Calculated properties

compound	space group	system	method	remark	magnetic moment per atom [μB per atom]	measured
Pb₂FeTaO₆	P4/mmm	-	HSE06 hybrid DFT	not the ground state	0.50	-
MgDy	Pm-3m	-	DFT (PBE)	-	2.79	-
Pt₂Ni	-	(0001) slab, approximately 13 Å thick, {111} in cubic notation, with iridium replacing the outermost platinum	DFT (PBE)	doubtful	0.53	-
CoPdNi	P3m1	(112̄0) surface, thickness t = 6.5 Å	DFT (PBEsol)	-	0.97	-
IrCo₂Ni	Pmmm	(110) surface, thickness t = 8.4 Å	revPBE	not the ground state	1.18	-
tetrataenite (NiFe)	-	(110) surface, thickness t = 3.5 Å	DFT (PBEsol)	-	1.75	-
Fe2CoMn	P4/mmm	(110) surface, 5.9 Å film	r2SCAN meta-GGA	-	2.71	-
TiCrN₂	P4/mmm	(110) surface, thickness t = 8.3 Å	r2SCAN meta-GGA	-	0.71	-
Fe₂CoPd	Pmma	-	DFT (PBEsol)	-	1.93	-
FeCoO₄	P2/m	two-dimensional (2D) nanosheet, number of layers: 2	DFT-LDA	-	0.50	-
B27 FeB	-	(001) surface, thickness t = 8.0 Å	DFT (PBE)	-	0.90	-
MnZn	Pm3̄m	(110) surface, thickness t = 10.4 Å	DFT (PBEsol)	-	1.56	-
B-phase VO₂	-	(100) surface, thickness t = 11.5 Å	DFT (PBE)	-	0.33	-
FeSi-type MnSi	-	(001) surface, thickness t = 9.0 Å	DFT (PBEsol)	-	0.78	-
L12-ordered Fe₃Pt	-	-	LDA (VWN)	-	1.85	Fe0.75Pt0.25 (alloy, Fm-3m): saturation moment per atom 2.02 μB (experiment)
Mn3Si	Fm-3m	-	DFT (PBE)	doubtful	0.27	-
MnTe	P6₃/mmc	-	HSE06 hybrid DFT	-	2.05	-
Nb2Cr2CN	P21/m	(010) surface, 7.6 Å film	r²SCAN+rVV10	doubtful	0.27	-
FeB-type MnB	Pnma	(001) surface, 8.2 Å film	revPBE	-	0.79	-
CoNiCu	C2/m	(100) surface, 6.1 Å film	DFT (PBE)	-	0.74	-
Ni	-	(110) film, about 9 Å thick, with Co for the outermost Ni	DFT (PBEsol)	-	1.02	-
MnIrBr₆	C2/c	-	rev-vdW-DF2	-	0.50	-
CdCoF₄	Cmmm	-	RPBE	-	0.50	-
FeCoPtNi	P4mm	(110) surface, thickness t = 3.7 Å	DFT-LDA	doubtful	1.47	-
FeCl₂	P4₂/mnm	(100) surface, thickness t = 11.9 Å	DFT (PBE)	not the ground state	1.33	-
Mn2ZnAl	P4/mmm	(110) surface, 5.7 Å film	DFT (PBE)	-	1.45	-
Ni₉Al₂Ge	P3̄m1	-	r2SCAN meta-GGA	-	0.18	-
RuCoCu₂	P3m1	(112̄0) surface, thickness t = 7.7 Å	DFT (PBEsol)	-	0.47	-
CoPtAgAl	F4̄3m	-	DFT (PBEsol)	doubtful	0.19	-
Sc2Co2SnSi	Fmm2	-	DFT (PBE)	-	0.02	-
Sr₃Fe₂O₅	Immm	(010) surface, thickness t = 5.7 Å	HSE06 hybrid DFT	-	0.73	-
Heusler VMn₂Al	Fm3̄m	(110) surface, thickness t = 4.1 Å	DFT-LDA	doubtful	0.73	-